## Be in P63/mmc
vdW-DF2 results
shear modulus of a randomly oriented polycrystal: 157 GPa
Young's modulus (isotropic average): 332 GPa
aggregate Poisson's ratio: 0.0533
elastic stiffness coefficient c11: 309 GPa
elastic stiffness coefficient c12: 24.6 GPa
elastic stiffness coefficient c13: 16.9 GPa
observed: shear modulus = 147 GPa (isotropic), Young's modulus = 287 GPa (293 K), Poisson's ratio = 0.05 (hexagonal), C11 = 293.6 GPa (single crystal, 300 K), C12 = 26.7 GPa (single crystal, 298 K, adiabatic), C13 = 14 GPa (single crystal, 298 K, adiabatic)

## NbAu2 in P6/mmm
AM05 results
formation energy from the elements: -0.2 eV/atom